HSE gives Cs₂LiSbBr₆ [Fm3̄m] a calculated direct band gap of 3.46 eV and a calculated band gap including spin-orbit coupling of 2.91 eV. r²SCAN predicts that Ca₂VN₃ [C2/c] has a calculated direct band gap of 2.09 eV. HSE predicts that SrCaSiO4 [Pnma] has a calculated direct band gap of 5.81 eV, a calculated band gap including spin-orbit coupling of 5.72 eV, a crystallographic density Dx of 3.48 g/cm3 and an energy above the convex hull of competing phases of -7 meV per atom. In experiments on SrCaSiO4 (α'L, Pna21), the density is 3.946 g/cm³ (X-ray density). r2SCANh gives ZnSc₂O₄ spinel a calculated direct band gap of 4.62 eV, a crystallographic density Dx of 4.40 g/cm3 and an energy above the convex hull of competing phases of 40 meV per atom. HSE predicts that VSbO4 [C2/c] has a calculated direct band gap of 3.06 eV. r2SCAN+rVV10 gives Cs2CaP2S6 [P21/c] a calculated direct band gap of 3.42 eV. HSE gives NiGa2Se4 [P-3m1] a calculated direct band gap of 1.69 eV. HSE06+D3 predicts that TlGaO₂(OH)₂ [P2₁/m] has a calculated direct band gap of 2.68 eV, a calculated band gap including spin-orbit coupling of 2.67 eV, a crystallographic density Dx of 7.33 g/cm3 and an energy above the convex hull of competing phases of 40 meV per atom. GGA-PBEsol gives ZnGeO3 [C2/m] a calculated direct band gap of 1.42 eV. HSE predicts that Mg₃Ga₄Al₂Te₁₂ [C2] has a calculated direct band gap of 2.50 eV and a calculated band gap including spin-orbit coupling of 2.14 eV. HSE gives SnSe₂ [I4̄2d] a calculated direct band gap of 2.02 eV and a calculated band gap including spin-orbit coupling of 1.93 eV. Measurements on SnSe2 (CdI2 type, P-3m1) find a smallest direct gap of 1.62 eV (single crystal, 300 K, forbidden direct transitions, optical absorption edge). Measurements on SnSe2 (P-3m1) find a band gap of 1.02 eV. HSE gives SrTi₃O₇ [P2₁/m] a calculated direct band gap of 4.83 eV and a calculated band gap including spin-orbit coupling of 4.60 eV. HSE predicts that Cu₂Pa₄O₁₁ [C2/c] has a calculated direct band gap of 3.49 eV, a calculated band gap including spin-orbit coupling of 3.32 eV, a crystallographic density Dx of 7.58 g/cm3 and an energy above the convex hull of competing phases of 26 meV per atom. HSE predicts that Cs₂SnTe₃ [P1̄] has a calculated direct band gap of 1.89 eV and a calculated band gap including spin-orbit coupling of 1.68 eV. HSE predicts that LiSm₂CuO₂Se₂ [P4̄m2] (remark: 4f levels left out) has a calculated direct band gap of 2.95 eV and a calculated band gap including spin-orbit coupling of 2.88 eV. HSE predicts that CaMg₂AsP [P2₁/c] has a calculated direct band gap of 2.00 eV. HSE predicts that TaO(AsO₄) [Pca2₁] has a calculated direct band gap of 5.37 eV. HSE predicts that ZnAs₂O₄ [P4₂/mbc] has a calculated direct band gap of 4.26 eV and a calculated band gap including spin-orbit coupling of 4.19 eV. HSE predicts that SrCu₂O₂ [I4₁/amd] has a calculated direct band gap of 3.14 eV. As measured, SrCu2O2 (I41/amd) has a band gap of 3.3 eV. HSE gives ordered In₀.₇₅Ga₀.₂₅N [Pmn2₁] a calculated direct band gap of 1.12 eV and a calculated band gap including spin-orbit coupling of 1.12 eV. PBE0 gives LiMgVO₄ [I4̄] a calculated direct band gap of 6.50 eV, a crystallographic density Dx of 2.64 g/cm3 and an energy above the convex hull of competing phases of 78 meV per atom. Measurements on LiMgVO4 (Cmcm) find a band gap of 3.43 eV (powder, UV-Vis diffuse reflectance). HSE predicts that Tl3TaS4 [I-43m] has a calculated direct band gap of 3.27 eV and a calculated band gap including spin-orbit coupling of 2.68 eV. Measurements on Tl3TaS4 (I-43m) find a band gap of 2.6 eV and an optical gap of 2.6 eV (optical transmittance edge). r2SCANh gives AgCu₃TiTe₄ [P4̄3m] a calculated direct band gap of 1.74 eV, a calculated band gap including spin-orbit coupling of 1.68 eV and a crystallographic density Dx of 6.15 g/cm3. HSE predicts that SrS2 [Pa-3] has a calculated direct band gap of 3.65 eV and a calculated band gap including spin-orbit coupling of 3.57 eV. In the lab, SrS2 (C2/c) shows a band gap of 2.47 eV (nanostructure, diffuse reflectance).